Calculated properties

crystal  symmetry  system  experiment  theory  remark  result
Al₂Cu₄Ag  -  thin (100)-oriented layer, thickness ≈ 8 Å, indices referred to the ordered cell, Ir substituted for the outermost Ag  -  r2SCAN  -  work function Φ 4.36 eV
Cu2CdGeS4  I-42m  -  Cu2CdGeS4 (Pmn21): volume = 19.85 Å³/atom (diffraction)  MACE-MPA-0 (machine-learned potential)  -  average volume per atom 20.3 A^3/atom
V₂NiF₁₂  P1̄, No. 2  -  -  rVV10  -  total magnetic moment per atom 0.13 Bohr magnetons per atom
Li₂TeCl₆  P3̄1m, No. 162  atomically thin sheet, 3 layers thick  -  r2SCAN+D3(BJ)  -  electron affinity χ 4.39 eV
Sr₆N₂OF₃  C2/m, No. 12  -  -  r2SCAN  doubtful: it includes the strain energy of another functional's geometry  E_f -2.30 eV atom⁻¹
TiMoAl4  Imma  (110) surface, 8.2 Å film  -  r2SCAN  -  work function Φ 4.33 eV
GaFe₃Ge₂  P6/mmm, No. 191  Bᵢ⁰, 36-atom supercell, referenced to the pure elements  -  PBEsol  -  formation energy 2.23 eV
Al₂SSe₂  Imm2, No. 44  V_Se⁰, supercell of 45 atoms  -  MS-B86bl  -  calculated largest spacing between adjacent energy levels near the Fermi level 1.678 eV; calculated E_gap (HOMO-LUMO) 1.678 eV
ordered Mg₀.₄Cd₀.₂Zn₀.₄O  C2, No. 5  V_Zn⁰, supercell of 30 atoms  -  HSE06  -  calculated largest spacing between adjacent energy levels near the Fermi level 2.064 eV; calculated E_gap (HOMO-LUMO) 0.134 eV; net spin magnetisation per cell 2 μB; largest atomic spin magnetic moment 0.572 μB
Ga₂Ni₄Y₂Sr  C2/m, No. 12  (110) face, film thickness 7.6 Å  -  HSE06  -  work function Φ 3.33 eV
RhZnLaGe₂  I4̄m2, No. 119  -  -  HSE06  -  DOS within ~0.4 eV of EF 0.389 states/eV per atom
SnAgFrCl₅F  P1, No. 1  -  -  PBEsol  -  bulk modulus B 11 GPa